Simulation summary

SnMgLaH (P4/nmm, #129)
functional: r2SCAN with spin-orbit coupling
inversion energy by r2SCAN (negative if inverted): -0.21 eV

LaB2C2 (P4/mbm, #127)
functional: DFT-PBEsol
net magnetic moment: 0.0 μB/atom

ordered Cd0.25Zn0.75Te (P-43m, #215), temperature: 300, mass of: Cd, mass: 65.4
functional: Boltzmann equation in r2SCAN+rVV10, with Cd's mass set to 65.4
share of the lattice thermal conductivity that is tunnelling between modes at 300 K by the Boltzmann equation in r2SCAN, with one element's mass changed: 1.45 %
share of the heat-carrying phonons' scattering that is by four-phonon collisions at 300 K by the Boltzmann equation in r2SCAN, with one element's mass changed: 24.3 %
free path beyond which half of the heat is carried at 300 K by the Boltzmann equation in r2SCAN, with one element's mass changed: 239.6 nm
lattice thermal conductivity along a at 300 K by the Boltzmann equation in r2SCAN, with one element's mass changed: 10.35 W/(m K)
lattice thermal conductivity along b at 300 K by the Boltzmann equation in r2SCAN, with one element's mass changed: 10.35 W/(m K)
lattice thermal conductivity along c at 300 K by the Boltzmann equation in r2SCAN, with one element's mass changed: 10.35 W/(m K)

La3Pd4Zn4 (Immm)
functional: r2SCAN, with independent particles
film's extinction coefficient k at 365 nm: 2.54
film's refractive index n at 365 nm: 2.23

ErNi2P2 (I4/mmm)
functional: DFT-r2SCAN
formation energy: -1.1 eV/atom

AlMnSiO5 (Pnnm, #58)
functional: PBEsol+DMFT at 600 K with no U on the anions, paramagnetic, at long wavelengths
long-wave refractive index by DMFT: 1.819

Fe2O9S2 (Cmce, #64)
functional: r2SCAN+U
computed least direct gap: 3.10 eV

ordered ZnTe0.2Se0.8 (I-4m2, #119)
functional: DFT-r2SCAN
bulk modulus: 62 GPa

(100) ZnPtCe surface (Pnma, #62)
functional: DFT-r2SCAN
work function: 2.5 eV

CrGeO4 (C2/m, #12)
functional: r2SCAN+U
largest atomic moment: 1.79 μB
magnetisation: 0.41 T
size of the spin polarisation at Fermi level: 100 %
lead of parallel spins over the best other order: 6 meV per magnetic atom

Al4Fe2O9 (P-3c1, #165)
functional: DFT-r2SCAN
bulk modulus: 241 GPa

Nb3InO9 (P21, #4)
functional: DD-r2SCANH with spin-orbit coupling
computed band gap: 4.8 eV

normal spinel magnesium aluminate
functional: DFT-HSE06
computed band gap: 7.2 eV

Y2TeS2 (Immm, #71)
functional: r2SCAN's bands fitted to HSE06's (with spin-orbit coupling)
band gap of the bands used, in HSE06 with spin-orbit coupling: 2.51 eV

(2-1-13) GaCo4Ge3 surface (R3, #146)
functional: DFT-r2SCAN
surface energy: 1.4 J/m2

BeZn3Te4 (I-42m, #121), temperature: 900, bands: hse06, carriers: electrons, doping: 19
functional: strained cells' levels (r2SCAN, without spin-orbit coupling)
electrons' deformation potential: 3.7 eV

Nb2RbPSe10 (Pc, #7)
functional: HSEsol
net magnetic moment: 0.0 μB/atom

CeHf3O8 (P1)
functional: DFT-r2SCAN
density: 9.43 g/cm³
energy above competing phases: 56 meV/atom
cohesive energy: 7.54 eV/atom

chalcopyrite CdGeAs2 (I-42d)
functional: r2SCAN+rVV10
computed least direct gap: 0.16 eV
measured: band gap = 0.57 eV

Sn4TiO10 (P42/mnm, #136), temperature: 300
functional: Boltzmann equation in r2SCAN
mean lattice thermal conductivity at 300 K by the Boltzmann equation in r2SCAN: 20.12 W/(m K)
lattice thermal conductivity in r2SCAN at 300 K in the worst direction: 19.4 W/(m K)
ratio of the best direction's lattice thermal conductivity to the worst's at 300 K by the Boltzmann equation in r2SCAN: 1.12
mean width of the phonons, as a share of their frequency, at 300 K by the Boltzmann equation in r2SCAN: 1.16 %
share of the lattice thermal conductivity that is tunnelling between modes at 300 K by the Boltzmann equation in r2SCAN: 3.28 %

AlY3S6 (Cmc21, #36)
functional: r2SCAN+rVV10
lattice thermal conductivity in its best direction at 300 K by the Boltzmann equation in r2SCAN: 4.35 W/(m K)

CuTbTe2 (P3m1, #156)
functional: r2SCANh, of the electrons alone, at long wavelengths
birefringence: 0.058
refractive index: 3.114

(0001) Ge2Te3 surface (P-31m, #162)
functional: r2SCAN+D4
surface energy: 0.1 J/m2

In8NiY2 (P4/mmm, #123)
functional: DFT-r2SCAN
phonon-limited resistivity at 300 K along the best direction in r2SCAN, with any correction for spin-orbit coupling: 14.30 μΩ cm